Task: estimate the LDA+U result for ordered PbHf0.5Ti0.5O3 (space group Imm2).
Answer: hole conductivity effective mass (directional harmonic mean) 0.461 m_e

Q: What does PBE give for AlIn2As3 (space group P3m1)?
A: The length of lattice vector a is 4.259 angstrom, the c is 10.45 angstrom, the mass density is 4.870 g/cc and the nearest-neighbor distance averaged over all atoms is 2.571 angstrom.

Q: What does PBE give for ordered Hg0.8Mg0.2Se0.2Te0.8 (space group I-4) (uniaxially strained by -0.75% along [110])?
A: The c is 6.571 angstrom, the mass density is 6.730 g/cc, the nearest-neighbor distance averaged over all atoms is 2.774 angstrom, the distance from magnesium to the closest atom in its first coordination shell is 2.812 angstrom, the longest Mg–neighbour distance in the first coordination sphere is 2.814 angstrom and the average Poisson strain is 0.287 %.

Q: What does PBE give for ordered InP0.5As0.5 (space group R3m) (remark: doubtful: the gap is so narrow that the bands may be crossed or inverted)?
A: The computed E_g^dir is 0.045 eV.

Q: What does PBEsol give for MgSrS2 (space group P4/mmm)?
A: The heat of formation is -1.67 eV/atom.

Q: What does PBEsol0 give for NaBr2F (space group P4/mmm) (1.5 GPa)?
A: The computed band-gap energy is 2.04 eV.

Task: estimate the r2SCAN result for NiPtFe2 (space group Pmm2).
Answer: magnetization M 1.74 Bohr magnetons per atom

Q: What does MACE-MPA-0 (machine-learned potential) give for Al6NbTa2 (space group C222)?
A: The lowest optical phonon frequency at Γ (imaginary shown as negative) is -65.81 cm-1.

Q: What does PBE+D3(BJ) give for ordered Mg0.5Zn0.5Te (space group P3m1) (+0.8% (0001) biaxial strain)?
A: The elastic strain energy is 0.689 meV atom⁻¹ and the mean biaxial stress (tension positive) is 0.657 GPa.

Q: What does PBE give for cubic perovskite AlLaO3?
A: The computed E_g^dir is 3.499 eV.
In the lab, AlLaO3 (perovskite, R-3c) shows a band gap of 5.6 eV.

Task: estimate the SevenNet-l3i5 (machine-learned potential) result for Ni2PtMn (space group Pmmm) (remark: not the ground state).
Answer: volume per atom 12.5 Å³/atom

Task: estimate the PBEsol result for ordered Mg0.5Cd0.5S (space group P3m1) (uniaxial strain ∥ [11-20]: -3%, transverse dimensions constant).
Answer: lowest optical phonon frequency at Γ (imaginary shown as negative) 53.12 cm-1, one-third of the trace of the high-frequency dielectric tensor 5.028 and n_avg (long-wavelength limit, mean over directions) 2.242

Task: estimate the PBE result for tetragonal HfO2.
Answer: E − E(Pca21) 27.35 meV atom⁻¹

Task: estimate the LDA result for TiNbPb2O6 (space group P4/mmm).
Answer: volume per atom 12.4 Å³/atom

Q: What does LDA give for CrPCl (space group P3m1)?
A: The heat of formation is -0.44 eV/atom.

Q: What does PBE give for Ag2YTm (space group Fm-3m) (-0.75% (111) biaxial strain)?
A: The magnetization M is 0.33 Bohr magnetons per atom.

Q: What does HSE06@PBE give for Mo4S6SeTe (space group Pm) (+1.5% shear strain between [010] and [001])?
A: The computed band-gap energy is 1.00 eV.

Q: What does r2SCAN+SOC give for cubic perovskite AlBiO3 (space group Pm-3m)?
A: The volume per atom is 10.6 Å³/atom.

Task: estimate the PBEsol result for Ni8MoV3 (space group C2/m).
Answer: computed band-gap energy 0.00 eV

Q: What does MACE-MPA-0 (machine-learned potential) give for hexagonal ErSi2 (uniaxially strained by -2% along [0001])?
A: The volume per atom is 18.6 Å³/atom.

Task: estimate the PET-MAD-S 1.6 (machine-learned potential) result for MnP-type NiSi (space group Pnma) (+2% biaxial strain in the (001) plane).
Answer: volume per atom 12.1 Å³/atom
Experiment gives unstrained NiSi (Pnma) a volume of 12.15 Å³/atom (diffraction).

Q: What does PBEsol give for FeMgPbH6 (space group F-43m) (12 GPa) (remark: doubtful: the gap is so narrow that the bands may be inverted)?
A: The hole conductivity effective mass (directional harmonic mean) is 1.025 m_e.

Q: What does PET-OMat-S+D3(BJ) (machine-learned potential) give for K2AgVSe4 (space group Fddd)?
A: The heat of formation is -0.82 eV/atom.

Q: What does Stillinger-Weber (force field) give for CdHg2Zn5Te8 (space group Pm) (remark: without LO-TO splitting)?
A: The highest Γ-point phonon frequency is 271 cm-1.

Q: What does PBEsol give for ordered InGa0.5Al0.5O3 (space group P-6m2) (uniaxial strain ∥ [0001]: +2.4%, transverse dimensions constant) (remark: doubtful)?
A: The hole conductivity effective mass (directional harmonic mean) is 1.964 m_e.

Q: What does PBE+D3 give for GaBaLiP2 (space group I-4m2) (uniaxially strained by -2% along [001])?
A: The computed band-gap energy is 0.34 eV.

Q: What does revPBE give for Cd5MgS6 (space group P3m1)?
A: The computed band-gap energy is 1.47 eV.

Task: estimate the PBE result for an isolated sheet of ordered VSe1.5Te0.5 (+2.4% in-plane biaxial strain).
Answer: maximum site-projected spin moment 1.013 μB, elastic strain energy 11.52 meV atom⁻¹ and mean in-plane 2D stress (positive = tensile) 2.232 N/m

Task: estimate the PBEsol result for Gd2O3 (space group P-4m2).
Answer: maximum site-projected spin moment 6.767 μB and E − E(C2/m) 194.8 meV atom⁻¹

Task: estimate the revTPSS result for Si3GeN4SeO (space group P1) (under biaxial strain of +1.5% in the (100) plane, other dimensions fixed).
Answer: effective mass of electrons 0.41 m_e

Q: What does PBEsol give for perovskite HfCdO3 (remark: doubtful)?
A: The volume per atom is 12.4 Å³/atom.

Q: What does HSEsol give for an isolated sheet of WTe2?
A: The CBM depth below vacuum is 3.37 eV.